Calculated properties

According to PBE+D3(BJ), NiPS3 (C2/m) (+3.6% uniaxial strain along [010], other dimensions held) (remark: not the ground state; doubtful: the average over energy may be far from the value at the Fermi level itself, and can even change the other way) has a N(E) within ~0.2 eV of EF of 0.275 states/eV per atom.
According to GFN1-xTB (tight binding), zinc-blende GaN has a G_VRH of 54.44 GPa, a modulus of elasticity (Hill average) of 137.6 GPa, an elastic modulus C11 of 147.3 GPa, an elastic modulus C12 of 72.23 GPa and an elastic modulus C44 of 69.86 GPa. In the lab, GaN (F-43m) shows a C11 of 285 GPa (4.7 K, picosecond acoustics). In the lab, GaN (F-43m) shows a Young's modulus of 293 GPa (film, Berkovich nanoindentation), a C12 of 149 GPa (film, 515 nm, 295 K, surface Brillouin scattering) and a C44 of 157.7 GPa (film, 515 nm, 295 K, surface Brillouin scattering). In the lab, GaN (wurtzite, P63mc) shows a shear modulus of 121 GPa (single crystal, indentation).
At the rev-vdW-DF2 level, ordered Sn0.25Ge0.75Se (Pm) (under biaxial strain of +3% in the (001) plane) shows a conduction-band effective mass of 0.28 mₑ.
According to r²SCAN, Cs2SrV4O12 (P4/mmm) (uniaxially strained by -3% along [001]) has an a-axis length of 7.992 Å, a cell length c of 5.460 Å, a calculated density of 3.567 g/cm³, a ⟨dNN⟩ of 1.892 Å, a d_min(Sr–first shell) of 2.601 Å and a longest center-to-vertex distance in the Sr coordination polyhedron of 2.601 Å. Experimentally, unstrained Cs2SrV4O12 (P4/mmm) has a = 7.918, c = 5.578 Å (diffraction).
At the LDA level, Ca2NH (P-3m1) shows a mean atomic volume of 15 Å³/atom. Measurements on Ca2NH (Fd-3m) find a volume of 16.28 Å³/atom (293 K, diffraction).
At the GGA-PBE level, ordered Sn0.25Si0.75 (P-4m2) (uniaxially strained by +0.75% along [110]) (remark: without LO-TO splitting) shows a highest-frequency Γ mode without LO–TO splitting of 439 cm-1.
According to MS2, FePd2 (P-3m1) has a N(E) within ~0.2 eV of EF of 0.740 states/eV per atom, a ⟨vF⟩ of 4.644 10⁵ m/s, an electron spin polarization in an energy window around EF of -62.02 % and a largest atomic spin magnetic moment of 3.191 μ_B.
At the GGA-PBEsol level, LiH2OCl (Cmcm) shows a calculated Eg (direct) of 5.500 eV.
According to MACE-MPA-0+D3(BJ) (machine-learned potential), thortveitite-type Cd2As2O7 has a mean atomic volume of 14 Å³/atom. Experiment gives it a volume of 13.55 Å³/atom (293 K, diffraction).
At the GGA-PBE level, CoNi3Si8 (Cmmm) shows a mean atomic volume of 13 Å³/atom.
According to GGA-PBE, Cd3GaN (Pm-3m) has a ΔHf of 0.5 eV atom⁻¹.
According to GW (G0W0 from PBE), Ga3P2Sb (Imm2) has a calculated Eg (direct) of 1.167 eV. Experiment gives Ga3P2Sb (alloy, F-43m) a band gap of 1.7 eV (film, spectroscopic ellipsometry).
At the GGA-PBEsol level, ordered Hf0.25Zr0.25Ti0.5O2 (C222) shows a longest center-to-vertex distance in the Zr coordination polyhedron of 2.162 Å.
At the LDA level, full-Heusler VFe2Al (uniaxially strained by -1.5% along [001]) (remark: doubtful) shows a N(E) within ~0.2 eV of EF of 0.107 states/eV per atom.
At the GGA-PBEsol level, A-type Y2O3 (P-3m1) shows a reciprocal of the direction-averaged inverse hole effective mass of 0.869 mₑ.
According to r²SCAN, ordered YSc0.5In0.5N2 (I-4m2) (remark: doubtful) has a reciprocal of the direction-averaged inverse hole effective mass of 0.451 mₑ.